| Formula | Space group | Case | Method | Remark | Result | lab value |
|---|---|---|---|---|---|---|
| InGa3Al2As6 | P3m1 | +1% biaxial strain in (11-20), no Poisson relaxation | r2SCAN+rVV10 | - | electron band mass 0.07 mₑ | - |
| rock-salt BaS | Fm-3m | +2% uniaxial strain along [110] | DFT (PBEsol) | without LO-TO splitting | highest Γ-point phonon frequency 151 cm^-1 | unstrained BaS (Fm-3m): highest zone-centre phonon 150 cm⁻¹ (infrared reflection TO mode) |